Calculated properties

Crystal & Symmetry & Case & Theory & Remark & Result & experiment \\
\hline
Ni6BSi2 & P-62m & under uniaxial strain of -0.8% in the [0001] direction & PET-MAD-S 1.6 (machine-learned potential) & - & E(ε) − E(0) 0.111 meV atom⁻¹; longitudinal stress in uniaxial tension (+) or compression (−) -0.468 GPa & - \\
FeCoAs2 & Pmn21 & -1.2% equibiaxial strain in (001) & PBE & doubtful & density of states within about 0.2 eV of the Fermi energy 0.332 states/eV per atom & - \\
CdI2 & R-3m & - & rVV10 & - & modulus of rigidity (Hill average) 8.85 GPa; E_VRH 23.20 GPa; elastic stiffness c11 41.66 GPa; elastic stiffness c12 17.28 GPa; elastic stiffness c13 11.39 GPa & CdI2 (CdI2 type, P-3m1): shear modulus = 8.51 GPa (298 K, Hill average from single-crystal constants, Brillouin scattering) \\
PtNi3Si4 & Pm & +1.5% equibiaxial strain in (001) & GFN1-xTB (tight binding) & doubtful: it relaxed to a cell whose proportions differ from the given one's by over 8% & E(ε) − E(0) 1.642 meV atom⁻¹; average of the two in-plane principal stresses (tension taken as positive) 1.249 GPa & - \\
SrPdGa3 & Cmcm & - & r²SCAN & - & a 6.429 Å; b-axis lattice constant 10.42 Å; c-axis length 6.012 Å; density 6.649 g/cc; mean distance to the closest neighbouring atom 2.671 Å; distance from palladium to the closest atom in its first coordination shell 2.515 Å & - \\
O'3-NaNiO2 & C2/m & (001) plane strained biaxially by -3.6%, remaining dimensions unchanged & PBEsol & - & magnetic moment 0.25 μB per atom & - \\
Ni4GeSi & P-6m2 & - & MS2 & - & density of states within about 0.2 eV of the Fermi energy 0.579 states/eV per atom & - \\
RbZn2BO3F2 & R32 & - & SCAN & - & volume per atom 15.8 A^3/atom & - \\
GaAlNP & P3m1 & - & PBE & without LO-TO splitting & ω_max(Γ) 546 cm⁻¹ & - \\
Cu6Ir3Pt & P-6m2 & -1.2% equibiaxial strain in (0001) & PBEsol & - & density of states within about 0.2 eV of the Fermi energy 0.917 states/eV per atom; average of the two in-plane principal stresses (tension taken as positive) -6.079 GPa & - \\
Ca & Im-3m & - & PBE+D3(BJ) & - & volume per atom 41.7 A^3/atom & Ca (Fm-3m): volume = 43.93 Å³/atom (298 K, diffraction) \\
Mg3Ti2O7 & Cmc21 & - & HSE06 & - & theoretical minimum direct band gap 4.458 eV & - \\